At the r²SCAN+D3(BJ) level, monoclinic C6H14Cl4CoP2 [P2_1/c] shows a calculated density of 1.894 g/cm³, an average nearest-neighbor distance of 1.351 Å, a lattice constant a of 9.371 Å, a cell length b of 7.136 Å, a c-axis lattice parameter of 18.30 Å and a β (conventional cell) of 90.89 degrees. Experimentally, Li3AsO4 (orthorhombic, Pnma) has a density of 3.07 g/cm³. At the DFT-r2SCAN level, Li3AsO4 [P-43n] shows a calculated density of 3.249 g/cm³, an average nearest-neighbor distance of 1.831 Å, a lattice constant a of 5.466 Å and an average nearest-neighbor distance at the 4-coordinate Li site of 2.043 Å. At the DFT-PBEsol level, B2 IrAl [Pm-3m] ((111) biaxial strain, ε_∥ = +1.5%, ε_⊥ = 0) (remark: doubtful) shows a mean carrier speed at the Fermi energy of 3.758 10⁵ m/s. At the DFT (LDA) level, monoclinic WMo2NbO8 [P2/m] (remark: doubtful: it includes the strain energy of another functional's geometry) shows a formation enthalpy of -2.48 eV atom⁻¹. According to PET-MAD-S 1.6 (machine-learned potential), Au2CuTiTe4 [I-42m] has an elastic tensor component C44 of 4.87 GPa and a VRH Poisson's ratio of 0.464. According to DFT-HSE06, LuAsO4 [P21/c] has a calculated density of 8.083 g/cm³, an average nearest-neighbor distance of 1.860 Å, a lattice constant a of 7.204 Å, a cell length b of 5.125 Å, a c-axis lattice parameter of 7.110 Å and a β (conventional cell) of 100.7 degrees. According to DFT-HSE06, tetragonal ZnHg4Se2Te3 [I-4m2] (ε_biax = -0.5% in the (001) plane) has a theoretical lowest direct bandgap of 0.159 eV. When unstrained GeO2 (P42/mnm) is measured, the volume is 9.20 Å³/atom (diffraction). According to DFT-PBEsol, alpha-cristobalite germanium dioxide (+2% uniaxial deformation along [100]) has a volume per atom of 15.1 Å³ per atom. According to r²SCAN-L, cubic K4Ta3NbO12 [Im-3m] (remark: doubtful) has a harmonic mean of the directional hole effective masses of 1.558 m0. At the vdW-DF2 level, monoclinic phosphorus trioxide (P2O3) [P2_1/m] shows a m_e* of 2.15 m0. According to DFT-r2SCAN, monoclinic CrTa4NbB6 [P2/m] (fixed CrTa4NbC6 cell) has an elastic-constant Debye temperature T_D of 604.1 K. According to DFT-PBEsol, tetragonal KNaAl2Ge2 [P4mm] has a volume per atom of 23.5 Å³ per atom. At the DFT-PBEsol level, orthorhombic lithium hydrosulfide (LiHS) [Pmc2_1] shows a m_e* of 0.47 m0. At the DFT-PBEsol level, Sr4Ag3Ga [Pmm2] shows a lowest zone-center optical phonon frequency (negative if imaginary) of 39.60 cm^-1. At the DFT-HSE06 level, monoclinic Cs2SiS3 [C2/m] (+3% uniaxial deformation along [100]) shows a m_e* of 1.27 m0. At the sX-LDA level, monoclinic CuBSSe [Cc] (ε_biax = +1.6% in the (100) plane) shows a lowest photon energy hν with α ≥ 10 μm⁻¹ of 3.567 eV, a R at 589 nm of 24.20 %, an optical constant n at 589 nm of 2.937, an extinction coefficient k at 589 nm of 0.000, an optical constant n at 193 nm of 2.249 and an extinction coefficient k at 193 nm of 1.214. In the lab, C5H6N2O4 (P-1) shows a volume of 9.88 Å³/atom (293 K, diffraction). At the r²SCAN+D3(BJ)-ATM level, triclinic C5H6N2O4 [P-1] shows a volume per atom of 9.3 Å³ per atom. At the r²SCAN+SOC level, tetragonal TaTi2Mo3 [I4/mmm] (remark: doubtful: it includes the strain energy of another functional's geometry) shows a formation enthalpy of -0.07 eV atom⁻¹. At the DFT-PBEsol level, cubic Zn4N [Pm-3m] shows a formation enthalpy of 0.36 eV atom⁻¹. At the vdW-DF3-opt2 level, trigonal MgLaNi2Ga2 [P-3m1] (ε_biax = +0.8% in the (0001) plane) shows a volume per atom of 17.9 Å³ per atom. At the DFT-PBEsol level, Li3MoO3H3 [R3] (remark: doubtful) shows a harmonic mean of the directional hole effective masses of 3.058 m0. Experimentally, TaV2 (Fd-3m) has a volume of 15.29 Å³/atom (diffraction). According to DFT-r2SCAN, TaV2 Laves phase [Fd-3m] has a volume per atom of 15.0 Å³ per atom. According to DFT-PBEsol, tetragonal Hf2SnGeO8 [I-4m2] (+1.5% shear, axes [110] and [001]) has a m_e* of 0.41 m0. At the DFT-HSE06 level, orthorhombic In3BP4 [Amm2] (fixed Ga3BP4 cell) shows a theoretical lowest direct bandgap of 0.865 eV.